Calculated properties

pyrite-type MgSe2; PET-OMAD-S (machine-learned potential); lattice thermal conductivity at room temperature, averaged over x, y and z 5.279 W m⁻¹ K⁻¹; Tr(κL)/3 at room temperature with zero isotopic mass variance 5.648 W m⁻¹ K⁻¹
VFeSb [F-43m], at 8 GPa; PET-MAD-S 1.6 (machine-learned potential); lattice thermal conductivity at room temperature, averaged over x, y and z 24.83 W m⁻¹ K⁻¹; Tr(κL)/3 at room temperature with zero isotopic mass variance 25.11 W m⁻¹ K⁻¹ [measured: VFeSb (F-43m) at ambient pressure: thermal conductivity = 13 W/(m K) (300 K)]
zinc-blende boron arsenide, -1.5% biaxial strain in the (001) plane; PBEsol; lattice thermal conductivity at room temperature, averaged over x, y and z 1213 W m⁻¹ K⁻¹; κ_lat ⊥ c at room temperature 1201 W m⁻¹ K⁻¹; lattice thermal conductivity κL along c at room temperature 1237 W m⁻¹ K⁻¹; Tr(κL)/3 at room temperature with zero isotopic mass variance 1384 W m⁻¹ K⁻¹ [measured: unstrained BAs (zincblende, F-43m): thermal conductivity = 11.4 W/(cm K), thermal conductivity = 1160 W/(m K) (single crystal, 298 K, natural boron, highest of many spots, time-domain thermoreflectance)]
matlockite-type SrFCl [P4/nmm]; PET-OMAD-S+D3(BJ) (machine-learned potential); lattice thermal conductivity at room temperature, averaged over x, y and z 3.793 W m⁻¹ K⁻¹; κ_lat ⊥ c at room temperature 4.398 W m⁻¹ K⁻¹; lattice thermal conductivity κL along c at room temperature 2.582 W m⁻¹ K⁻¹; Tr(κL)/3 at room temperature with zero isotopic mass variance 3.824 W m⁻¹ K⁻¹
tetragonal aluminum phosphate [I-4], at 4 GPa; PET-MAD-S 1.6 (machine-learned potential); lattice thermal conductivity at room temperature, averaged over x, y and z 9.458 W m⁻¹ K⁻¹; κ_lat ⊥ c at room temperature 9.986 W m⁻¹ K⁻¹; lattice thermal conductivity κL along c at room temperature 8.400 W m⁻¹ K⁻¹; Tr(κL)/3 at room temperature with zero isotopic mass variance 9.462 W m⁻¹ K⁻¹
zinc-blende SiGe, at 1 GPa; PET-OMat-S (machine-learned potential); lattice thermal conductivity at room temperature, averaged over x, y and z 116.4 W m⁻¹ K⁻¹; Tr(κL)/3 at room temperature with zero isotopic mass variance 161.0 W m⁻¹ K⁻¹
wurtzite MgTe [P63mc]; PBEsol (remark: doubtful); lattice thermal conductivity at room temperature, averaged over x, y and z 8.550 W m⁻¹ K⁻¹; κ_lat ⊥ c at room temperature 7.991 W m⁻¹ K⁻¹; lattice thermal conductivity κL along c at room temperature 9.668 W m⁻¹ K⁻¹; Tr(κL)/3 at room temperature with zero isotopic mass variance 8.793 W m⁻¹ K⁻¹
tetragonal Ca2ZnN2 [I4/mmm]; PET-MAD-S 1.6 (machine-learned potential); lattice thermal conductivity at room temperature, averaged over x, y and z 10.01 W m⁻¹ K⁻¹; κ_lat ⊥ c at room temperature 10.02 W m⁻¹ K⁻¹; lattice thermal conductivity κL along c at room temperature 9.995 W m⁻¹ K⁻¹; Tr(κL)/3 at room temperature with zero isotopic mass variance 10.51 W m⁻¹ K⁻¹